GGA-PBEsol gives the (11-20) surface of Fe5Ge (P-3m1) (6.0 Å film) a mean distance to the closest neighbouring atom of 2.398 Å, a height difference between the highest and lowest nuclei in the film of 4.366 Å and a separation of the closest pair of atoms of 2.380 Å.

SevenNet-l3i5 (machine-learned potential) gives the (110) face of Ru4Ir4Ni (I4/mmm, #139) (11.3 Å thick layer) a surface energy per unit area of 2.72 J m-2.

PET-OMat-S (machine-learned potential) predicts that La2ZnAg7 (Amm2, #38) has an enthalpy of formation of -0.18 eV atom⁻¹.

PBEsol+DMFT predicts that V6Nb (R-3, #148) has a largest local d moment surviving at long times in the paramagnet of 0.326 μB, a maximum short-time (τ = 0) d-shell moment of 1.925 μB and a ratio of the quasiparticle effective mass to the band mass of 1.323.

PET-MAD-S 1.6 (machine-learned potential) predicts that YScAl4N6 (Pm) has a transverse wave speed cT in a polycrystalline solid of 4.728 km/s and a Debye temperature from elastic constants of 711.2 K.

r²SCAN gives a substitutional Ir impurity at the Pt site (site 1 of 7) in Pt11Al5 (P2/m, #10) (1/22 substitution) a N(E) within ~0.4 eV of EF of 0.354 states/eV per atom.

r²SCAN+SOC gives Zr2PtGe2 (C2/m) a computed energy gap of 0.00 eV.

PET-MAD-S 1.6 (machine-learned potential) gives Mg4PtPdGe2 (P-6m2, #187) a volume of 17.9 Å3/atom.

r²SCAN+D3(BJ) gives a 2D sheet of TaTe2 (R3m, #160) (2-layer) a N(E) within ~0.2 eV of EF of 0.873 states/eV per atom.

OFR2 predicts that a substitutional Sn impurity at the Pt site in PtSi2 (Pnnm, #58) (1/8 substitution) (remark: doubtful: it includes the strain energy of another functional's geometry) has a substitutional energy of 2.55 eV.

GGA-PBEsol predicts that S substituting for Sb (site 3 of 3) in Al8P2As3Sb3 (Cm) (1 in 6) has a computed max. energy gap near EF of 0.473 eV and a computed E_LUMO − E_HOMO of 0.000 eV.

HSE gives tetragonal BaO2 (I4/mmm) a volume of 16.5 Å3/atom. Measurements on it find a volume of 16.33 Å³/atom (diffraction).

BEEF-vdW predicts that CdI2-type PtO2 (remark: doubtful: it relaxed to a cell whose proportions differ from the given one's by over 8%) has a volume of 13.1 Å3/atom.

WC predicts that AgCd2TlS4 (I-42m, #121) has a volume of 25.3 Å3/atom.

GGA-PBEsol gives a substitutional Zn impurity at the Si site in ThCr2Si2-type GdIr2Si2 (1/10 substitution) (remark: not the ground state) a lattice parameter a of 4.061 Å, a unit-cell parameter c of 9.952 Å, an average of the 5 shortest interatomic distances from the doping site of 2.490 Å and a relative variation of the volume per atom of 0.696 %.

GGA-PBEsol gives the (010) face of BaRu2Ge2 (Fddd, #70) (10.5 Å thick layer) a surface energy per unit area of 1.62 J m-2.